{"compound": "TiGeCl6", "space_group": "R3", "system": "(2-1-16) surface", "method": "r2SCAN+rVV10", "surface energy [J/m2]": 0.2}
{"compound": "orthorhombic LuBeCrO4", "space_group": "Pnma, No. 62", "method": "r²SCAN", "bulk modulus [GPa]": 169}
{"compound": "orthorhombic CdZnNi2Pt2O8", "space_group": "C222_1, No. 20", "method": "r2SCAN+U", "shear modulus [GPa]": 49, "Young's modulus [GPa]": 134}
{"compound": "orthorhombic Zn2VN3", "space_group": "Cmc2_1, No. 36", "method": "r²SCAN", "net magnetic moment [μB/atom]": 0.0}
{"compound": "monoclinic Ge3P5", "space_group": "C2/m, No. 12", "system": "temperature: 300", "method": "HSE", "lattice thermal conductivity in its best direction at 300 K by the Boltzmann equation in HSE06 [W/(m K)]": 48.40, "mean lattice thermal conductivity with one isotope of each element at 300 K by the Boltzmann equation in HSE06 [W/(m K)]": 23.88, "share of the heat-carrying phonons' scattering that is by four-phonon collisions at 300 K by the Boltzmann equation in HSE06 [%]": 13.0, "free path beyond which half of the heat is carried at 300 K by the Boltzmann equation in HSE06 [nm]": 124.2, "lattice thermal conductivity along a at 300 K by the Boltzmann equation in HSE06 [W/(m K)]": 8.85, "lattice thermal conductivity along b at 300 K by the Boltzmann equation in HSE06 [W/(m K)]": 48.40}
{"compound": "Sc2TcAl", "space_group": "Fm-3m", "system": "(110) surface", "method": "r2SCAN+rVV10", "work function [eV]": 3.9}
{"compound": "hexagonal AcCu2Al3", "space_group": "P6/mmm, No. 191", "method": "r²SCAN", "density [g/cm³]": 6.50, "energy above competing phases [meV/atom]": -9, "cohesive energy [eV/atom]": 4.10, "states at Fermi level [per eV per atom]": 0.31}
{"compound": "Sr2AlWO6", "space_group": "Fm-3m", "method": "r²SCAN", "calculated band gap [eV]": 0.0}
{"compound": "Cs2HgSiTe4", "space_group": "C2/c", "system": "(223) surface", "method": "r2SCAN+rVV10", "remark": "perhaps lowered by a distortion", "surface energy [J/m2]": 0.3}
{"compound": "cubic Mg3Ag", "space_group": "Pm-3m, No. 221", "system": "(110) slab", "method": "GGA-PBEsol", "work function [eV]": 3.9}
{"compound": "MoB", "space_group": "P21/m", "system": "(001) surface", "method": "r²SCAN", "work function [eV]": 4.2}
{"compound": "orthorhombic La3BiS6", "space_group": "Pmn2_1, No. 31", "method": "r²SCAN", "formation energy [eV/atom]": -2.0}
{"compound": "tetragonal Li4ReO5", "space_group": "I4/m, No. 87", "method": "r²SCAN", "shear modulus [GPa]": 69, "Young's modulus [GPa]": 165}
{"compound": "orthorhombic Li3GaGe2", "space_group": "Cmcm, No. 63", "method": "rev-vdW-DF2", "calculated band gap [eV]": 0.0}
{"compound": "tetragonal ReRu2Al3Ge2", "space_group": "P4/mmm, No. 123", "method": "r²SCAN", "volume [Å³/atom]": 14}
{"compound": "rhombohedral RuB2 (ruthenium diboride)", "space_group": "R-3m, No. 166", "method": "optB86b-vdW", "volume [Å³/atom]": 9, "measured": "RuB2 (Pmmn): volume = 8.97 Å³/atom (diffraction)"}